{"formula": "BeO", "sg": "P63/mmc", "xc": "r2SCAN+rVV10", "mean atomic volume [Å³/atom]": 8.1, "measured": "BeO (P63mc): volume 6.90 Å³/atom (diffraction)"}